Simulation summary

When Pb2SnSTe2 [P3m1, No. 156] (at 6 GPa) is calculated with HISS, the computed band-gap energy is 0.43 eV.

When palmierite-type barium orthovanadate (-1.5% biaxial strain in the (0001) plane, other dimensions held) is calculated with r²SCAN, the computed band-gap energy is 4.23 eV. Experiment gives unstrained Ba3V2O8 (R-3m) a band gap of 3.8 eV (powder, diffuse reflectance).

When Na2AuH5 [I4mm, No. 107] is calculated with HSE, the computed band-gap energy is 1.70 eV.

We ran HISS on Cu3Ir4Si2 [P-3m1, No. 164] and found that its computed band-gap energy is 0.00 eV.

We ran DFT-LDA on Mg2Pt3Zn3 [Amm2, No. 38] and found that its computed band-gap energy is 0.00 eV.

When ordered ZrS1.5Te0.5 [P3m1, No. 156] (+1% biaxial strain in the (0001) plane, other dimensions held) is calculated with rVV10, the computed band-gap energy is 0.00 eV.

When Al2SnI6 [R3] is calculated with PBE0, the computed band-gap energy is 3.48 eV.

We ran DD-RSH-CAM on Ca2MgPAs [Cmc21, No. 36] and found that its computed band-gap energy is 2.29 eV.

When Sc2In2Ga3N7 [R3m, No. 160] (on the lattice of Sc2In2Al3N7) is calculated with HSE, the computed band-gap energy is 1.97 eV.

We ran LAK on CuPO4 [I-4] and found that its computed band-gap energy is 0.55 eV.

We ran r²SCAN on D03 Fe3Ga (at 2 GPa) and found that its computed band-gap energy is 0.00 eV.

When In5P4Sb [Imm2] (-2.4% biaxial strain in the (100) plane) is calculated with HSE, the computed band-gap energy is 0.98 eV.

When Y2BiO2 [I4/mmm, No. 139] is calculated with DFT-LDA, the computed band-gap energy is 0.00 eV. Experiment gives Y2BiO2 (I4/mmm) a band gap of 0 eV (a metal, no gap).

We ran HSE on Rb2PoCl6 [I4/m, No. 87] and found that its computed band-gap energy is 4.36 eV.

When HfPt4Se9Te [P3m1, No. 156] (+1.6% biaxial strain in the (0001) plane) is calculated with HSE06+D3(BJ), the computed band-gap energy is 0.00 eV.

We ran PBE0 on sodium zirconium chloride [I4/m, No. 87] and found that its computed band-gap energy is 5.62 eV.